crystal, symmetry, case, functional, result, measured
SnIn3, "Pmmn, No. 59", -, DFT (PBEsol), calculated density 7.437 g/cc; ⟨d_NN⟩ 3.254 Å; cell parameter a 5.492 Å; lattice parameter b 6.692 Å; c-axis lattice parameter 5.628 Å; mean distance between the indium site and the 12 closest atoms 3.321 Å, -
InP, "P-6m2, No. 187", -, DFT (PBE), calculated density 5.478 g/cc; ⟨d_NN⟩ 2.811 Å; cell parameter a 3.856 Å; c-axis lattice parameter 3.432 Å; minimum pair distance r_min around In sites 2.811 Å, "InP (cubic, F-43m): density 4.81 g/cm³ (300 K)"
Hf4C3N, "Pm-3m, No. 221", biaxially strained by +1.6% in the (001) plane, DFT (PBE), calculated density 12.55 g/cc; ⟨d_NN⟩ 2.296 Å; shortest center-to-vertex distance in the Hf coordination polyhedron 2.296 Å; largest Hf–ligand distance in the first coordination shell 2.347 Å; out-of-plane strain ε_⊥ for the (001) orientation -0.607 %, -
Ga5N4As, R3m, -, DFT (PBEsol), calculated density 6.025 g/cc; ⟨d_NN⟩ 1.994 Å; cell parameter a 3.299 Å; c-axis lattice parameter 42.07 Å; mean distance between the nitrogen site and the 4 closest atoms 1.986 Å, -
cubic ScB12, -, biaxially strained by -1.5% in the (110) plane, DFT (PBEsol), calculated density 2.972 g/cc; ⟨d_NN⟩ 1.748 Å; shortest center-to-vertex distance in the B coordination polyhedron 1.651 Å; largest B–ligand distance in the first coordination shell 1.763 Å; out-of-plane strain ε_⊥ for the (110) orientation 0.515 %, "unstrained ScB12 (cubic, Fm-3m): density 2.836 g/cm³ (X-ray density)"
B2 RuTi, -, biaxially strained by -1.6% in the (001) plane, DFT (PBE), calculated density 8.662 g/cc; ⟨d_NN⟩ 2.647 Å; shortest center-to-vertex distance in the Ti coordination polyhedron 2.647 Å; largest Ti–ligand distance in the first coordination shell 2.647 Å; out-of-plane strain ε_⊥ for the (001) orientation 0.950 %, -
Zr2Si, "I4/mcm, No. 140", -, DFT (PBE), calculated density 6.002 g/cc; ⟨d_NN⟩ 2.769 Å; cell parameter a 6.627 Å; c-axis lattice parameter 5.306 Å; mean distance between the silicon site and the 10 closest atoms 2.792 Å, "density 5.96 g/cm³ (C16, calculated from X-ray cell), a = 6.581, c = 5.372 Å (diffraction)"
Hf2W2S5Se3, "P3m1, No. 156", -, PBE+D3(BJ), calculated density 7.701 g/cc; ⟨d_NN⟩ 2.518 Å; cell parameter a 3.358 Å; c-axis lattice parameter 24.77 Å; mean distance between the hafnium site and the 6 closest atoms 2.593 Å, -
WCu2Na2O6, "C2/m, No. 12", -, DFT (PBEsol), calculated density 5.568 g/cc; ⟨d_NN⟩ 1.996 Å; cell parameter a 5.844 Å; lattice parameter b 8.491 Å; c-axis lattice parameter 6.029 Å; β (conventional cell) 115.4 deg, -
LuNbC2, R-3m, -, DFT (PBEsol), calculated density 9.859 g/cc; ⟨d_NN⟩ 2.273 Å; cell parameter a 3.236 Å; mean distance between the lutetium site and the 6 closest atoms 2.384 Å, -
Cs2MnPtI6, P-3m1, -, DFT (PBE), calculated density 5.114 g/cc; ⟨d_NN⟩ 3.120 Å; cell parameter a 8.307 Å; c-axis lattice parameter 6.939 Å; mean distance between the platinum site and the 6 closest atoms 2.856 Å, -
GeMoCSn, "R3m, No. 160", -, rev-vdW-DF2, calculated density 6.838 g/cc; ⟨d_NN⟩ 2.237 Å; cell parameter a 3.128 Å; c-axis lattice parameter 25.73 Å; mean distance between the molybdenum site and the 3 closest atoms 2.023 Å, -
MoTaTe4, "Pm, No. 6", -, rev-vdW-DF2, calculated density 8.453 g/cc; ⟨d_NN⟩ 2.748 Å; cell parameter a 6.268 Å; lattice parameter b 3.625 Å; c-axis lattice parameter 7.129 Å; β (conventional cell) 107.3 deg, -
MoTi2Se6, C2/m, -, rVV10, calculated density 5.627 g/cc; ⟨d_NN⟩ 2.563 Å; cell parameter a 18.21 Å; lattice parameter b 3.490 Å; c-axis lattice parameter 6.181 Å; β (conventional cell) 90.11 deg, -
Al2YBN4, "Pm, No. 6", -, DFT (PBE), calculated density 3.538 g/cc; ⟨d_NN⟩ 1.717 Å; cell parameter a 5.477 Å; lattice parameter b 3.373 Å; c-axis lattice parameter 5.637 Å; β (conventional cell) 109.1 deg, -
Zn4SiIBr3, "P-43m, No. 215", -, DFT-LDA, calculated density 4.478 g/cc; ⟨d_NN⟩ 2.631 Å; cell parameter a 6.243 Å; mean distance between the zinc site and the 5 closest atoms 2.754 Å, -
Bi4Au2YNd, "P4mm, No. 99", -, DFT (PBEsol), calculated density 11.85 g/cc; ⟨d_NN⟩ 3.096 Å; cell parameter a 4.611 Å; c-axis lattice parameter 9.646 Å; mean distance between the neodymium site and the 12 closest atoms 3.346 Å, -
YInAlP3, I4mm, -, DFT (PBEsol), calculated density 4.548 g/cc; ⟨d_NN⟩ 2.577 Å; cell parameter a 3.834 Å; c-axis lattice parameter 16.07 Å; mean first-shell distance ⟨R⟩ for the P site 2.660 Å, -
NbRuO4, "Cmmm, No. 65", -, DFT (PBEsol), calculated density 6.471 g/cc; ⟨d_NN⟩ 1.997 Å; cell parameter a 6.495 Å; lattice parameter b 6.594 Å; c-axis lattice parameter 3.091 Å; mean distance between the ruthenium site and the 6 closest atoms 1.997 Å, -
GaScO3, R3c, -, DFT (PBEsol), calculated density 5.088 g/cc; ⟨d_NN⟩ 1.960 Å; cell parameter a 5.172 Å; c-axis lattice parameter 13.75 Å; mean distance between the scandium site and the 6 closest atoms 2.114 Å, -
BiCl3, Pm-3m, +1% biaxial strain in the (001) plane, DFT (PBEsol), calculated density 3.317 g/cc; ⟨d_NN⟩ 2.697 Å; shortest center-to-vertex distance in the Cl coordination polyhedron 2.682 Å; largest Cl–ligand distance in the first coordination shell 2.712 Å; out-of-plane strain ε_⊥ for the (001) orientation -0.121 %, unstrained BiCl3 (Pna21): density 4.75 g/cm³ (printed as specific gravity)
Ta2YCs2O8, "P4/mmm, No. 123", -, DFT (PBE), calculated density 6.062 g/cc; ⟨d_NN⟩ 2.299 Å; cell parameter a 3.889 Å; c-axis lattice parameter 15.29 Å; mean distance between the yttrium site and the 12 closest atoms 2.658 Å, -
WO3, "Pm-3m, No. 221", -4.5% uniaxial deformation along [001], DFT (PBEsol), calculated density 7.253 g/cc; ⟨d_NN⟩ 1.864 Å; shortest center-to-vertex distance in the W coordination polyhedron 1.818 Å; largest W–ligand distance in the first coordination shell 1.910 Å; average strain perpendicular to the loading direction 0.324 %, unstrained WO3 (P21/c): density 7.16 g/cm³
Bi2CuAg, "Immm, No. 71", -, DFT (PBE), calculated density 9.857 g/cc; ⟨d_NN⟩ 2.765 Å; cell parameter a 3.413 Å; lattice parameter b 4.300 Å; c-axis lattice parameter 13.53 Å; mean distance between the copper site and the 4 closest atoms 2.745 Å, -
Pb3Ge5, "Pm, No. 6", -, DFT (PBEsol), calculated density 7.020 g/cc; ⟨d_NN⟩ 2.613 Å; cell parameter a 7.516 Å; lattice parameter b 4.334 Å; c-axis lattice parameter 14.30 Å; β (conventional cell) 90.40 deg, -
GeHfO3, Pm-3m, -, DFT (PBEsol), calculated density 7.393 g/cc; ⟨d_NN⟩ 2.201 Å; cell parameter a 4.065 Å; mean distance between the hafnium site and the 6 closest atoms 2.033 Å, -
InGaN2, "P3m1, No. 156", -, DFT (PBEsol), calculated density 6.576 g/cc; ⟨d_NN⟩ 1.994 Å; cell parameter a 3.356 Å; c-axis lattice parameter 5.503 Å; mean distance between the indium site and the 4 closest atoms 2.121 Å, -
MgCdZn3S5, R3m, -, DFT (PBE), calculated density 3.736 g/cc; ⟨d_NN⟩ 2.387 Å; cell parameter a 3.949 Å; c-axis lattice parameter 48.69 Å; mean distance between the sulfur site and the 4 closest atoms 2.425 Å, -
Ca2TlTaO6, P4/mmm, -, DFT (PBE), calculated density 6.466 g/cc; ⟨d_NN⟩ 2.164 Å; cell parameter a 4.131 Å; c-axis lattice parameter 8.449 Å; mean distance between the thallium site and the 6 closest atoms 2.142 Å, -
TaSiC2, "P3m1, No. 156", -, DFT (PBEsol), calculated density 7.935 g/cc; ⟨d_NN⟩ 1.956 Å; cell parameter a 3.195 Å; c-axis lattice parameter 5.516 Å; mean distance between the tantalum site and the 4 closest atoms 2.075 Å, -
B2NSb, "P-3m1, No. 164", -, rev-vdW-DF2, calculated density 5.555 g/cc; ⟨d_NN⟩ 2.124 Å; cell parameter a 2.819 Å; c-axis lattice parameter 6.836 Å; mean distance between the antimony site and the 6 closest atoms 2.819 Å, -
CrMg2SeO8, "Amm2, No. 38", -, DFT (PBEsol), calculated density 3.506 g/cc; ⟨d_NN⟩ 1.715 Å; cell parameter a 6.449 Å; lattice parameter b 5.456 Å; c-axis lattice parameter 8.280 Å; mean distance between the selenium site and the 4 closest atoms 1.665 Å, -